{"formula": "WC-type TaC", "sg": "P6̄m2", "xc": "LDA", "density of states within about 0.4 eV of the Fermi energy [states/eV per atom]": 0.754}
{"formula": "CaBi2", "sg": "Cmcm", "xc": "PBEsol", "cell volume per atom [Å³/atom]": 29.9, "lab value": "volume = 30.82 Å³/atom (diffraction)"}
{"formula": "Na2O", "sg": "Fm-3m", "xc": "PBE", "remark": "doubtful: it includes the strain energy of another functional's geometry", "formation energy from the elements [eV atom⁻¹]": -1.19, "lab value": "formation enthalpy = -99 kcal/mol, or -1.43 eV/atom (298 K)"}
{"formula": "ordered ZrS₀.₅Se₁.₅", "sg": "P3m1", "xc": "LDA", "cell volume per atom [Å³/atom]": 23.1}
{"formula": "PbBr₂", "case": "sheet", "xc": "rev-vdW-DF2", "lattice parameter along the a axis [Å]": 4.389, "average nearest-neighbor distance [Å]": 3.057, "thickness between the outermost atoms [Å]": 3.419}
{"formula": "Cd₂AsBr", "case": "sheet, two layers, parallel, Cd over Br", "xc": "PBE+D3(BJ)", "remark": "doubtful", "electron work function [eV]": 4.52}
{"formula": "In", "sg": "P6₃/mmc", "xc": "MACE-MPA-0 (machine-learned potential)", "cell volume per atom [Å³/atom]": 27.3, "lab value": "In (I4/mmm): volume = 25.49 Å³/atom (diffraction)"}
{"formula": "CoNiSSe", "sg": "P6̄m2", "case": "2 + 2 superlattice", "xc": "PBE", "formation energy from the elements [eV atom⁻¹]": -0.21}